DFT results

Sr₃Cr₂O₈ (R-3m), uniaxial [0001] strain of +0.75% by DFT (r2SCAN) => lattice constant a 5.553 Å, lattice constant c 20.41 Å, density 4.523 g/cm³, mean distance to the nearest neighbour 1.888 Å, shortest distance from O to its first shell of neighbours 1.696 Å, longest distance from O to its first shell of neighbours 1.712 Å [measured: unstrained Sr3Cr2O8 (R-3m): a = 5.562, c = 20.221 Å (diffraction)]
Ca₃NiMnO₆ (R-3c), ε_biax = -3.6% in the (11-20) plane, all other strains zero by PBEsol+U (remark: not the ground state) => net magnetic moment 0.5 μB per atom